DFT results

Crystal & Space group & Case & measured & Theory & Remark & Result \\
\hline
WSi₄C₅ & P3m1, #156 & - & - & rMS-RPBEl & - & calculated band gap 0.00 eV \\
CrTeO6 & P4/mmm & - & - & CHGNet 0.3.0 (machine-learned potential) & without LO-TO splitting & highest zone-center phonon 802 cm⁻¹ \\
CuAu-ordered Ga₂PAs & - & +2% biaxial strain in the (001) plane & - & PET-OMat-S (machine-learned potential) & - & energy relative to the unstrained cell 5.947 meV/atom; mean in-plane stress, positive in tension 2.084 GPa \\
CH4N2Se & P4/nmm & at 1 GPa & - & SOGGA11 & - & hole mass (harmonic mean over directions) 2.261 m_e \\
AlIn₄P₄As & R3m, #160 & - & - & SG4 & - & volume 24.7 Å³ per atom \\
Ni₃Cu₃Fe & R3m, #160 & - & - & GGA-PBEsol & - & volume 10.9 Å³ per atom \\
AuLaBaTe₃ & Cmcm, #63 & - & - & SevenNet-0 (machine-learned potential) & without LO-TO splitting & highest zone-center phonon 116 cm⁻¹ \\
CdPb4Se5 & I4/mmm & +2% biaxial strain in the (110) plane, other dimensions held & - & vdW-DF3-opt1 & - & calculated smallest direct gap 0.727 eV \\
CaRbSbBr₆ & P312, #149 & - & - & AM05 & - & volume 39.7 Å³ per atom \\
21R-carborundum & R3m, #160 & - & SiC (cubic, F-43m): smallest direct gap = 6.0 eV (300 K) & r2SCAN+D4 & - & calculated smallest direct gap 3.385 eV \\
In₄AuNi & P4/mmm, #123 & - & - & PET-OMat-S (machine-learned potential) & - & elastic constant C44 28.68 GPa; Poisson's ratio (Hill average) 0.305; longitudinal speed of sound in a polycrystal 3.286 km/s; transverse speed of sound in a polycrystal 1.740 km/s; elastic Debye temperature 205.6 K \\
ZrHfSiSe₆ & P3m1, #156 & - & - & GGA-PBEsol & - & formation energy -0.65 eV per atom \\
Al₅Cu₃ & C2/m, #12 & - & - & r²SCAN & - & density of states within about 0.2 eV of the Fermi level 0.309 states/eV per atom \\
SrTlO3 & Pm-3m & on the lattice of BaTlO3 & - & r²SCAN & - & Poisson's ratio (Hill average) 0.290; longitudinal speed of sound in a polycrystal 4.628 km/s; transverse speed of sound in a polycrystal 2.515 km/s; elastic Debye temperature 332.7 K \\
Ni2CuSn & Pmmn & - & Ni2CuSn (Fm-3m): volume = 13.05 Å³/atom (diffraction) & MS1 & - & volume 12.7 Å³ per atom \\
Rh₁₂Mn₂CrTi & I4/mmm, #139 & - & - & PBEsol+DMFT & - & largest lasting moment of a d shell in the paramagnet 3.595 μB; largest instantaneous moment of a d shell 3.775 μB \\